DFT results

compound & symmetry & system & functional & average volume per atom [Å3/atom] & observed \\
\hline
BaZrAl8 & C2/m & +3.6% uniaxial strain along [010] & MACE-MPA-0 (machine-learned potential) & 21 & - \\
FeS (iron(II) sulfide) & P4/nmm & - & LDA & 15 & volume 16.98 Å³/atom (diffraction) \\
ordered Hf0.25Zr0.75O2 & P-4m2 & +2.4% uniaxial strain along [110] & r2SCAN & 11 & - \\
Cu2InGaO4 & P-3m1 & - & PBEsol & 12 & - \\
InGa2AlSb4 & Cm & - & LDA & 30 & - \\
GeSi6C & Pm & +1% biaxial strain in the (010) plane & PBEsol & 18 & - \\
β-iron monoboride & - & +1.2% biaxial strain in the (001) plane & SevenNet-l3i5 (machine-learned potential) & 8 & unstrained FeB (Pnma): volume 8.23 Å³/atom (300 K, diffraction) \\
Ba2SnTiO6 & Fm-3m & - & AM05 & 13 & - \\
Ni4Cd3Si3 & Pm & - & SevenNet-l3i5 (machine-learned potential) & 15 & - \\
IrRu3O8 & Cmmm & - & MACE-MPA-0 (machine-learned potential) & 11 & - \\
GeSi2O6 & C2 & - & rigid-ion Morse (force field) & 14 & - \\
MoTiSTe3 & P3m1 & - & PBE+D3(BJ) & 23 & - \\
Na2MgSiO4 & C222_1 & - & MACE-MPA-0 (machine-learned potential) & 13 & Na2MgSiO4 (Pc): volume 12.65 Å³/atom (diffraction) \\
CoPtGeSi & Pm & - & PET-OMat-S (machine-learned potential) & 14 & - \\
2H-tungsten diselenide & P6_3/mmc & +1.2% biaxial strain in the (0001) plane & r2SCAN+rVV10 & 21 & unstrained WSe2 (P63/mmc): volume 20.15 Å³/atom (diffraction) \\
LuSi2TaO8 & I-4 & -1.2% biaxial strain in the (001) plane & PBE & 10 & - \\